Crystal, Symmetry, System, Method, Remark, Result, experimental value
Hf2Pt3Pd, P4mm, "(110) surface, 7.2 Å film", DFT (PBEsol), -, "near-Fermi-level density of states (DOS, window half-width ≈ 0.2 eV) 0.476 states/eV per atom", -
Ga2Al3As3Sb2, "I-4m2, #119", "(100) facet, 8.3 Å thick", GAM, doubtful: it includes the strain energy of another functional's geometry, surface energy γ 0.47 J m-2, -
ZrCrNi4, "F-43m, #216", "neutral Ni on the Zr site, 24-atom host supercell", DFT (PBEsol), not the ground state, "near-Fermi-level density of states (DOS, window half-width ≈ 0.4 eV) 1.267 states/eV per atom; spin polarization near E_F 10.93 %; total spin magnetic moment of the cell 18.54 Bohr magnetons; maximum local spin moment 3.042 Bohr magnetons", -
MoRu4Al3, "I4/mmm, #139", "(100) facet, 6.4 Å thick", r2SCAN meta-GGA, -, surface energy γ 2.67 J m-2, -
Cu4InSn2Bi, Pmm2, -, r2SCAN+SOC, -, theoretical energy band gap 0.00 eV, -
TaTi2O6, "P42/mnm, #136", "(001) facet, 17.9 Å thick", BLYP, -, IP 3.21 eV, -
ZrNb2Co4Ge4, "Immm, #71", -, HSE06 hybrid DFT, -, V/N 13.9 A^3/atom, -
Ir2As2TeSe, "P21, #4", -, HSE06 hybrid DFT, -, V/N 18.5 A^3/atom, -
YRhZn4, "F-43m, #216", -, DFT (PBEsol), -, a-axis length 7.134 Å; crystal density 8.293 g cm⁻³; mean nearest-neighbour distance 2.650 Å; mean nearest-neighbour (NN) distance of zinc for a coordination number of 6 2.522 Å, -
Fe5Co7, "P3m1, #156", "Co-site Ir (site 7 of 7), 14.3% Ir-doped", DFT (PBEsol), doubtful, a-axis length 2.508 Å; cell parameter along the c axis 24.00 Å; mean dopant-site bond length (CN = 12) 2.533 Å; relative change in volume per atom 5.875 %, -
Nb4Ru5Ir, "P-1, #2", -, DFT (PBEsol), -, V/N 15.2 A^3/atom, -
Cu2GeS3, "Fdd2, #43", -, DFT (PBEsol), -, ΔE_f -0.37 eV/atom, "Cu2GeS3 (Cc): formation enthalpy = -213.7 kJ/mol (298 K, EMF with Cu4RbCl3I2 solid electrolyte)"
C6NH6Br3, P21/m, "I substituting for Br (site 1 of 3), 1 in 6", SevenNet-l3i5+D3(BJ) (machine-learned potential), -, substitution energy 0.24 eV, -
Ca2YAgSe4, P2/m, -, HSE06 hybrid DFT, -, bulk modulus B_0 57 GPa, -
Hf3Zr2S8Te2, P-3m1, "P substituting for S (site 1 of 4), 1 in 32", rVV10, -, substitution energy 1.80 eV, -
ZrTeS4, -, "Te-site Nb in a sheet, 1 out of 6", DFT-LDA, -, total spin magnetic moment of the cell 0.999 Bohr magnetons; maximum local spin moment 0.473 Bohr magnetons, -
PbGe2F6, "C2/m, #12", "(010) facet, 10.4 Å thick", DFT-LDA, -, theoretical energy band gap 3.46 eV, -
Rb2AuBi, "Cmcm, #63", "Rb-site Sr, 1 out of 16", r2SCAN meta-GGA, -, a-axis length 11.19 Å; b 7.929 Å; cell parameter along the c axis 7.201 Å; mean dopant-site bond length (CN = 15) 4.115 Å; relative change in volume per atom -0.238 %, -
IrPd3As8, "R-3, #148", -, r2SCAN+rVV10+SOC, -, "near-Fermi-level density of states (DOS, window half-width ≈ 0.4 eV) 0.313 states/eV per atom", -
KF, Pm-3m, "(110) surface, 9.0 Å film", WC, -, IP 5.20 eV, KF (Fm-3m): ionisation energy = 10.44 eV (photoelectric threshold)
Ti3Cu, P4/mmm, -, DFT-LDA, doubtful: it includes the strain energy of another functional's geometry, ΔE_f -0.06 eV/atom, -
W4MoGe5Si5, "Cm, #8", -, HSEsol, -, "near-Fermi-level density of states (DOS, window half-width ≈ 0.4 eV) 0.098 states/eV per atom", -
Hf3RuZn2, "P4/mmm, #123", "(110) facet, 6.9 Å thick", r2SCAN meta-GGA, -, mean nearest-neighbour distance 2.767 Å; z_max − z_min of the slab's atomic positions 4.770 Å; shortest interatomic distance 2.652 Å, -
Pt4NiCuAl9, "P1, #1", "neutral Pt monovacancy (site 4 of 4), pure-element reservoirs, 45-atom supercell", HSE06 hybrid DFT, doubtful: it includes the strain energy of another functional's geometry, ΔE_f 3.67 eV, -
YSc2Hf3N6, "C2/m, #12", -, DFT (PBEsol), -, "near-Fermi-level density of states (DOS, window half-width ≈ 0.4 eV) 0.234 states/eV per atom; G_VRH 173.9 GPa; VRH Young's modulus 419.0 GPa; Poisson's ratio (Hill) 0.204; aggregate compressional wave velocity V_P 7.054 km/s; speed of sound (shear waves, polycrystal) 4.300 km/s", -
Nb2CuAl3, "P63/mmc, #194", "(10-10) facet, 13.3 Å thick", HSE06 hybrid DFT, -, "near-Fermi-level density of states (DOS, window half-width ≈ 0.2 eV) 0.313 states/eV per atom", -
Co2FeGe, "Pm-3m, #221", -, MS-PBEl, doubtful, spin polarization near E_F -13.10 %, -
HfSn3S5Se3, "Pm, #6", -, r2SCAN+rVV10+SOC, -, V/N 24.3 A^3/atom, -
Nb2Co12P7, "P-6, #174", "neutral P monovacancy (next to 7 Co and 2 Nb), pure-element reservoirs, 42-atom supercell", MACE-MPA-0 (machine-learned potential), -, ΔE_f 3.31 eV, -
BiSb5Se4S2Te3, "P1, #1", -, r2SCAN meta-GGA, -, CBM effective mass 0.16 m_0, -
Cd2Hg3S2Se3, "Cm, #8", -, r2SCAN meta-GGA, -, ΔE_f -0.43 eV/atom, -
ScHfSn, -, "slab model of the (100) surface, ~8 Å thick ({110} of the parent tetragonal lattice), outermost Sc replaced by Zr", DFT (PBEsol), -, mean nearest-neighbour distance 2.927 Å; distance between the outermost atomic planes 6.525 Å; distance from a substituted site to the nearest host atom in the film 2.872 Å, -